Computed values

[RPBE] δ-NbH2: computed electronic band gap = 0.00 eV
[r²SCAN] tetragonal GeO2, ε_biax = +4.5% in the (100) plane, all other strains zero: computed electronic band gap = 0.96 eV; vs experiment: unstrained GeO2 (rutile, P42/mnm): band gap = 4.68 eV
[rSCAN] ScGaN2 in R3m: computed electronic band gap = 2.68 eV
[rev-vdW-DF2] rock salt ZrC in Fm-3m, +2.25% equibiaxial strain in (001): computed electronic band gap = 0.00 eV
[PBE0] CsAu in Pm-3m, at 4.5 GPa: computed electronic band gap = 1.46 eV; vs experiment: CsAu (Pm-3m) at ambient pressure: optical gap = 2.6 eV (optical absorption)
[LDA] rock salt CaO, P = 4 GPa: computed electronic band gap = 3.41 eV; vs experiment: CaO (rock-salt, Fm-3m) at ambient pressure: band gap = 7.09 eV
[revTPSS] ZrPtSi in F-43m: computed electronic band gap = 1.29 eV
[BLYP] In3BP4 in P-43m: computed electronic band gap = 0.46 eV
[GGA-PBEsol] LiF in Fm-3m: computed electronic band gap = 8.98 eV; vs experiment: band gap = 14.2 eV (bulk)
[r²SCAN] ZrMoN2 in P-6m2: computed electronic band gap = 0.00 eV
[HSE06@PBE] zircon-type HfSiO4: computed electronic band gap = 7.48 eV; vs experiment: HfSiO4 (amorphous): band gap = 6.0 eV
[LDA] L12 Pt3In in Pm-3m, -0.5% biaxial strain in the (001) plane: computed electronic band gap = 0.00 eV; vs experiment: unstrained Pt3In (Cu3Au type, Pm-3m): band gap = 0 eV (a metal, no gap)